When Cd3Ru2Y [P6/mmm] (under an applied pressure of 15 GPa) is calculated with HISS, the calculated electronic band gap is 0.00 eV.

We ran hybrid DFT (HSE06) on Co3Ga2Ni3 [Pmmm] (under biaxial strain of +3.6% in the (001) plane, other dimensions fixed) (remark: doubtful: it relaxed to a cell whose proportions differ from the given one's by over 8%) and found that its calculated electronic band gap is 0.00 eV.

When BaHfO8Sb2 [C2/m] (-1.5% (001) biaxial strain) is calculated with hybrid DFT (HSE06), the calculated electronic band gap is 4.41 eV.

We ran hybrid DFT (HSE06) on Se7Sn8Te [Cm] and found that its calculated electronic band gap is 1.01 eV.

When CoCu2Ni2Rh [Cm] is calculated with DFT (PBEsol), the calculated electronic band gap is 0.00 eV.

We ran PBEsol+DMFT on CoInNi4 [Pm] and found that its calculated electronic band gap is 0.00 eV.

We ran hybrid DFT (HSE06) on Lu2STe [R-3m] and found that its calculated electronic band gap is 0.00 eV.

We ran HSE06+D3 on C6H4BrNO3 [P21/c] (at 1 GPa) and found that its calculated electronic band gap is 2.31 eV.

We ran DFT (r2SCAN) on MnPt7 [I4/mmm] (under uniaxial strain of +1.5% in the [110] direction, other dimensions fixed) and found that its calculated electronic band gap is 0.00 eV.

When Ga4Al3NAs6 [R3m] is calculated with hybrid DFT (HSE06), the calculated electronic band gap is 0.00 eV.

As measured, unstrained GaInS3 (P61) has a band gap of 2.73 eV (imaging spectroscopic ellipsometry). When GaInS3 [Cmc2_1] (under uniaxial strain of -1% in the [001] direction) is calculated with HSE06+D3(BJ), the calculated electronic band gap is 2.88 eV.

When CaO4W [R-3m] (cell parameters taken from CaUO4) is calculated with hybrid DFT (HSE06), the calculated electronic band gap is 2.46 eV.

When orthorhombic S2Si [Ibam] is calculated with LC-ωPBE, the calculated electronic band gap is 9.18 eV.

We ran hybrid DFT (HSE06) on Li3SeH [Pm-3m] and found that its calculated electronic band gap is 4.52 eV.

We ran hybrid DFT (HSE06) on MoTiSe2Te2 [P3m1] (at 1.5 GPa) and found that its calculated electronic band gap is 0.00 eV.

When Ca2Co4Si3Ta [P-4m2] is calculated with hybrid DFT (HSE06), the calculated electronic band gap is 0.00 eV.